As measured, SnSe2 (P-3m1) has an electron affinity of 5.18 eV (n-type). At the HSE06@PBE level, an isolated sheet of 1T-stannic selenide (number of layers: 5) shows an E_vac − E_CBM of 5.1 eV.

At the GGA-PBEsol level, the AsGa2InP2(100) surface in Imm2, orthorhombic (8.1 Å thick layer) shows an E_vac − E_CBM of 4.0 eV.

According to GGA-PBEsol, Fe_Cu in Al4CoCu2Ir in Cmm2, orthorhombic (substituted fraction x = 1/8) has a near-Fermi-level density of states (DOS, window half-width ≈ 0.4 eV) of 0.244 states/eV per atom, a spin polarization near the Fermi level of -52.60 %, a net μ_spin per cell of 2.185 μ_B and a largest single-site spin moment (m_max) of 1.738 μ_B.

At the GGA-PBEsol level, Sb_As in CuPt-ordered GaP0.5As0.5 in R3m, rhombohedral (substituted fraction x = 1/7) shows a length of lattice vector a of 3.944 Å, a lattice constant c of 19.35 Å, an avg. dopant–NN distance (4 neighbors) of 2.570 Å and a relative change in volume per atom of 1.802 %.

At the MACE-MPA-0+D3(BJ) (machine-learned potential) level, Ge3Ni4SiTi4 in P-43m, cubic shows a formation energy from the elements of -0.7 eV atom⁻¹.

At the GGA-PBE level, ordered AlAs0.5P0.5 in P-4m2, tetragonal shows a calculated band-gap energy of 1.3 eV.

When bulk TiSi (Pnma) is measured, the band gap is 0 eV (metallic, no gap). At the r²SCAN level, the FeB-type titanium monosilicide(001) surface (5.0 Å thick layer) shows a calculated band-gap energy of 0.0 eV.

At the GGA-PBE level, neutral V_Ta in ditantalum silicide in Fm-3m, cubic (24 atoms per supercell) shows an average nearest-neighbor outward relaxation at the defect site of -0.042 Å and a maximum change in position of a host atom of 0.042 Å.

At the r²SCAN level, the ordered Zr1.5Ti0.5N(010) surface in Amm2, orthorhombic (3.8 Å thick layer) (remark: doubtful: it includes the strain energy of another functional's geometry) shows a γ_surf of 2.3 J/m^2.

At the r2SCAN+D3(BJ) level, an isolated sheet of HfPtS4 in P2/m, monoclinic (number of layers: 2) (remark: doubtful: the cells may differ in a second way, such as a distortion that only some of them made, so their differences needn't come from the stated change) shows an ionization potential of 6.5 eV.

At the GGA-PBEsol level, neutral V_O in α-quartz silicon(IV) oxide (supercell size: 27 atoms, chemical potential limit: O-rich) shows a formation enthalpy of 5.4 eV.

At the PET-OMat-S (machine-learned potential) level, the Ni3Sb2Sn2(001) surface in C2/m, monoclinic (10.2 Å thick layer) shows a γ_surf of 0.7 J/m^2.

According to GGA-PBEsol, LaO8Ta2Y in C2, monoclinic has a density ρ of 7.760 g/cc, a mean nearest-neighbour distance of 1.978 Å, a length of lattice vector a of 7.048 Å, a unit-cell edge length b of 11.12 Å, a lattice constant c of 5.085 Å and a β angle of the conventional unit cell of 129.6 deg.

According to r²SCAN, the CuNiRu(110) surface in I4mm, tetragonal (9.1 Å thick layer) has a near-Fermi-level density of states (DOS, window half-width ≈ 0.2 eV) of 1.349 states/eV per atom.

According to GGA-PBE, CHfN2Nb2 in P-3m1, trigonal has a near-Fermi-level density of states (DOS, window half-width ≈ 0.4 eV) of 0.376 states/eV per atom.

According to DFT-LDA, the delta-tungsten mononitride(11-20) surface in P-6m2, hexagonal (5.7 Å thick layer) (remark: doubtful: it includes the strain energy of another functional's geometry) has a γ_surf of 2.4 J/m^2.

According to HSE, the ClCsIRb(11-20) surface in R3m, rhombohedral (5.1 Å thick layer) has a calculated band-gap energy of 4.7 eV.

At the HSE06@PBE level, a sheet of MgCl2 shows an ionization potential of 8.6 eV.

According to LAK, neutral V_C in CGe5Si2 in P3m1, trigonal (32 atoms per supercell) has a near-Fermi-level density of states (DOS, window half-width ≈ 0.4 eV) of 0.146 states/eV per atom.

At the GGA-PBEsol level, the (001) surface of rock-salt SnTe in Fm-3m (15.7 Å film) shows a γ_surf of 0.3 J/m^2.

In experiments on bulk W0.5Mo0.5Se2 (alloy, P63/mmc), the smallest direct gap is 1.6 eV (80 K, reflectance). At the optB88-vdW level, an isolated sheet of ordered W0.5Mo0.5Se2 in Pmmn, orthorhombic (layer count 1) shows a calculated Eg (direct) of 1.441 eV.

According to PET-OMat-S (machine-learned potential), HfZrSe4 in R-3m has an average volume per atom of 22 Å³ per atom.

When bulk AlP (F-43m) is measured, the smallest direct gap is 3.6 eV (298 K). At the PBEsol+D3(BJ) level, the wurtzite aluminum monophosphide(11-20) surface in P63mc, hexagonal (11.7 Å thick layer) shows a calculated Eg (direct) of 1.784 eV.

At the GGA-PBEsol level, neutral V_W in C3TaTiW in Imm2, orthorhombic (30-site supercell, all Δμ = 0 relative to the elemental phases) shows a formation enthalpy of 3.5 eV.

At the GGA-PBEsol level, Zn_Pt in orthorhombic platinum monosilicide in Pnma, orthorhombic (substituted fraction x = 1/16) (remark: doubtful: it includes the strain energy of another functional's geometry) shows a substitution energy of 2.1 eV.

At the GGA-PBE level, the As2CoNi(11-20) surface in P-3m1, trigonal (7.2 Å thick layer) shows a mean nearest-neighbour distance of 2.323 Å, a film thickness (nucleus to nucleus) of 5.733 Å and a minimum interatomic distance of 2.251 Å.

At the GGA-PBE level, neutral V_Te in magnesium telluride in Cmc21, orthorhombic (32-atom supercell at +1.5% equibiaxial strain parallel to (10-10), Mg-rich growth conditions) shows a formation enthalpy of 1.9 eV.

According to LDA+SOC, an isolated sheet of ordered In0.5Ga0.5Se in P3m1, trigonal (number of layers: 3) (remark: doubtful) has an ionization potential of 5.5 eV.

In the lab, the (110) surface of GaAs (F-43m) shows an electron affinity of 4.07 eV (single crystal, (110) face, photoelectric threshold minus gap). According to GGA-PBEsol, the zincblende gallium monoarsenide(110) surface (4.0 Å thick layer) has an E_vac − E_CBM of 3.7 eV.

At the GGA-PBEsol level, arsenopyrite-type RuSbTe in P21/c shows a minimum interatomic distance of 2.578 Å.

At the PET-OMat-S+D3(BJ) (machine-learned potential) level, ordered Hg0.5Zn0.5Te in R3m, rhombohedral shows an average volume per atom of 32 Å³ per atom.

According to GGA-PBEsol, AlCoFeNi in I4/mmm, tetragonal has an average volume per atom of 11 Å³ per atom.